Simulation summary

LDA predicts that a neutral Cu vacancy (10-fold site) in MgCuAs (space group P3m1) (54-atom cell, from the pure elements) (remark: doubtful: it includes the strain energy of another functional's geometry) has a defect formation enthalpy ΔHf of -0.3 eV. PBEsol predicts that a N dopant on a C site (N_C) (next to 3 Ta and 3 W) in TaWMo₂C₄ (space group P3m1, no. 156) (substitution level 1/16) has a density of states N(E) averaged over approximately EF ± 0.4 eV of 0.306 states/eV per atom. LDA predicts that the (001) surface of LaNiGe2 (space group Cmcm) (4.2 Å film) has a workfunction of 3.9 eV. Measurements on Cd0.5Zn0.5S0.5Se0.5 (wurtzite, P63mc) find a band gap of 2.45 eV (film, 300 K, optical transmission). B3LYP predicts that a neutral Zn monovacancy (V_Zn) (site 2 of 4) in ordered Cd₀.₅Zn₀.₅S₀.₅Se₀.₅ (space group R3m, no. 160) (48-atom simulation cell) (remark: doubtful: the moment doesn't fit the electron count, so bands are partly filled on this k-mesh) has a theoretical width of the largest electronic gap close to EF of 1.206 eV, a theoretical gap between the highest occupied and lowest unoccupied levels of 0.000 eV, a total magnetization of the cell of 1 μ_B and a largest atomic spin magnetic moment of 0.300 μ_B. HSE06+D3(BJ) predicts that Nb₃PtS₈ (space group P3̄m1, no. 164) has a second-order elastic constant C33 of 57.88 GPa, a second-order elastic constant C44 of 24.13 GPa, a maximum zone-centre phonon frequency ω_max of the modelled cell of 405.8 cm^-1 and a Poisson's ratio (Voigt–Reuss–Hill average) of 0.246. r²SCAN gives Ta2W4CN5 (space group P3m1) a density of states N(E) averaged over approximately EF ± 0.4 eV of 0.329 states/eV per atom. HSE06 gives a thin (110)-oriented layer of Ti₅Ru₃ (~9 Å thick) a density of states N(E) averaged over approximately EF ± 0.2 eV of 0.446 states/eV per atom. r²SCAN predicts that a (1 0 1) slab of Fe₅Co₃Pd₂ (space group P4/mmm, no. 123) (thickness t = 5.4 Å) has a magnetization M of 2.2 μB/atom. HSE06 predicts that a neutral O vacancy in a sheet of CaPb2O2Cl2 (35-atom cell) has an EA of 2.9 eV. PBEsol gives a (112̄0) slab of ordered Hg₀.₆Zn₀.₄Te (space group R3m, no. 160) (thickness t = 4.5 Å) an ionization energy of 5.2 eV. RS-DDH gives BaBS3 (space group P1) a theoretical width of the largest electronic gap close to EF of 3.239 eV and a theoretical gap between the highest occupied and lowest unoccupied levels of 3.239 eV. HSE06 predicts that a neutral S-on-Se antisite in SnPtS3Se (space group C2/m) (48-atom cell) has an average outward displacement of the defect's nearest neighbors of -0.021 angstrom and a maximum atomic displacement in the host lattice of 0.032 angstrom. As measured, bulk HfS0.5Se1.5 (alloy, P-3m1) has a band gap of 1.35 eV (300 K, optical absorption edge). HISS gives a freestanding sheet of ordered HfS₀.₅Se₁.₅ (space group Pmn2₁, no. 31) (layer count 3) a theoretical direct band gap of 1.622 eV and a hole effective mass (harmonic mean over directions) of 0.215 m0. PBEsol predicts that C substituting for O (site 1 of 2) in ZnTa2O6 (space group P42/mnm) (1 in 24) has a theoretical gap between the highest occupied and lowest unoccupied levels of 0.448 eV. r²SCAN predicts that Ti2VC (space group P63/mmc) has a theoretical electronic band gap of 0.0 eV. PBEsol gives neutral Cs on the Rb site (Cs_Rb) in ordered Cs₀.₅Rb₀.₅H (space group Cmmm, no. 65) (in-plane strain: +1.2% biaxial, plane: (110), cell size: 32 atoms, μi = μi(pure element)) a defect formation enthalpy ΔHf of -0.1 eV. PBEsol gives a neutral Se monovacancy (V_Se) (site 1 of 5) in ordered Sn₀.₁₂₅Ge₀.₈₇₅Se₀.₈₇₅Te₀.₁₂₅ (space group Pmm2, no. 25) (32-site supercell, all Δμ = 0 relative to the elemental phases) (remark: doubtful: the cell's symmetry or starting geometry may have kept it from a lower structure) a defect formation enthalpy ΔHf of 2.7 eV. LAK predicts that a neutral Pt vacancy in MgPtSn (space group F-43m) (24-atom cell, from the pure elements) has a defect formation enthalpy ΔHf of 2.6 eV. r²SCAN gives a (1 0 0) slab of Zr₂TiSi₂ (space group P4/mbm, no. 127) (thickness t = 10.2 Å) an average nearest-neighbor distance ⟨dNN⟩ of 2.585 angstrom, a separation of the film's two opposite outermost atomic planes of 9.021 angstrom and a minimum nearest-neighbour distance of 2.402 angstrom. r²SCAN predicts that a Cr dopant on a Mn site (Cr_Mn) in Sr₂MnTe₂F₂ (space group P4̄m2, no. 115) (substitution level 1/4) has a length of lattice vector a of 4.239 angstrom, a c-axis length of 9.583 angstrom, an average bond length at the dopant site (4 nearest neighbors) of 2.723 angstrom and a relative change in volume per atom of 0.053 %. HSE06 predicts that V₃SiC (space group Pnma, no. 62) has a density of states N(E) averaged over approximately EF ± 0.4 eV of 0.420 states/eV per atom. SevenNet-l3i5 (machine-learned potential) predicts that TiPdIn (space group P6̄2m, no. 189) has a volume per atom of 18 Å³/atom. LDA predicts that substitutional Mo (Mo_Cu) in Cu (space group Fm3̄m, no. 225) (substitution level 1/27) has a density of states N(E) averaged over approximately EF ± 0.4 eV of 0.502 states/eV per atom and a largest atomic spin magnetic moment of 0.002 μ_B. B1WC predicts that Ca₄Y₇PbO₁₆ (space group C2, no. 5) (intermediate pair) has a theoretical width of the largest electronic gap close to EF of 2.584 eV and a theoretical gap between the highest occupied and lowest unoccupied levels of 2.584 eV. PET-OMat-S (machine-learned potential) predicts that Ca₂HfIr₃ (space group P6₃/mmc, no. 194) has an E_form of -0.6 eV/atom. PBEsol gives a (0 0 1) slab of WCr (space group Imma, no. 74) (thickness t = 17.0 Å) a workfunction of 4.9 eV. r²SCAN predicts that substitutional Ta (Ta_Fe) in hcp Fe (substitution level 1/36) (remark: doubtful: the cells may be in different spin or electronic states, so their differences needn't come from the stated change) has a substitutional energy of -16.6 eV. r²SCAN+D3(BJ) gives a P dopant on a N site (P_N) in Hf₂CN (space group I4₁/amd, no. 141) (substitution level 1/8) (remark: doubtful: it includes the strain energy of another functional's geometry) a substitutional energy of 3.3 eV. PBEsol predicts that a (1 0 0) slab of PrCu₂Ge₂ (space group I4/mmm, no. 139) (thickness t = 4.1 Å) has a workfunction of 4.1 eV. LDA gives a (1 1 0) slab of MgHf₂In₃ (space group P4/mmm, no. 123) (thickness t = 8.8 Å) (remark: doubtful: it includes the strain energy of another functional's geometry) a specific surface energy of 1.3 J/m^2. SevenNet-0 (machine-learned potential) predicts that ordered AlP₀.₈Sb₀.₂ (space group I4̄, no. 82) (remark: without LO-TO splitting) has a highest phonon wavenumber at q = 0 (without LO–TO splitting) of 404 cm^-1. PBEsol gives K₄Ag₃AuC₈ (space group Fmmm, no. 69) (remark: doubtful) a hole effective mass (harmonic mean over directions) of 1.941 m0.